Simulation summary

At the GGA-PBEsol level, tetragonal Cs₂TeF₄Cl₂ in I4/mmm shows a compression modulus of 12 GPa. According to r2SCAN-L, tetragonal NbVPt₃Zn in I4/mmm has a formation energy of -0.58 eV/atom. At the GGA-PBEsol level, tetragonal HfTiNbAu in P4mm shows a room-temperature resistivity of 26.7 μΩ·cm. According to PET-OMAD-S (machine-learned potential), Ga6PAs5 in C222 has a compression modulus of 66 GPa. According to SevenNet-0 (machine-learned potential), monoclinic AuAgIn₂ in Pm has a G_Hill of 7.61 GPa, a VRH Young's modulus of 21.79 GPa, a Poisson's ratio (Hill) of 0.432, a longitudinal wave velocity of the polycrystalline aggregate of 2.523 km s⁻¹, a S-wave velocity of the polycrystalline material of 0.875 km s⁻¹ and a Debye temperature (elastic) of 105.2 K. According to GFN1-xTB (tight binding), rhombohedral Ga₅P₂As₂Sb in R3m has a compression modulus of 61 GPa. At the GGA-PBEsol level, cubic TiNbMoIr in F4̄3m shows a DOS near EF (about ±0.2 eV) of 0.398 states/eV per atom, an average Fermi velocity of 3.916 10⁵ m/s, a G_Hill of 114.5 GPa, a VRH Young's modulus of 297.3 GPa, an elastic stiffness constant C11 of 448.4 GPa and an elastic stiffness constant C12 of 143.4 GPa. According to GGA-PBEsol, tetragonal Cr₂Pt₃ in I4/mmm (in the V₂Pt₃ lattice) (remark: doubtful) has a magnetic moment of 0.19 μ_B/atom. According to HSE06, trigonal CuO in P3m1 has a DOS near EF (about ±0.2 eV) of 0.771 states/eV per atom. At the HSE06 level, Ag3In in P-6m2 shows a DOS near EF (about ±0.2 eV) of 0.186 states/eV per atom. At the HSE06 level, tetragonal Ti₈Mo₂NiPt in I4/mmm (remark: doubtful: it includes the strain energy of another functional's geometry) shows a formation energy of -0.23 eV/atom. At the HSE12s level, orthorhombic PdNi₂AgSn₂ in Cmmm ((100) plane strained biaxially by +0.8%) shows a calculated Eg of 0.00 eV. At the optB88-vdW level, Hf2PtSe6 in P-3m1 (on the lattice of Hf2PtS6) shows a lowest optical phonon frequency at Γ (imaginary shown as negative) of 28.01 1/cm. At the r2SCAN+rVV10 level, orthorhombic GeS in Pnma (under uniaxial strain of -1.6% in the [001] direction) shows a mean atomic volume of 20.9 Å³ per atom. In experiments on unstrained GeS (Pnma), the volume is 20.48 Å³/atom (diffraction). At the r2SCAN+rVV10 level, tetragonal Ni₅SbTe₂ in I4/mmm shows a mean atomic volume of 16.9 Å³ per atom. According to MACE-MPA-0 (machine-learned potential), Hg4SnSe5 in I4/mmm (remark: without LO-TO splitting) has an ω_max(Γ) of 129 1/cm.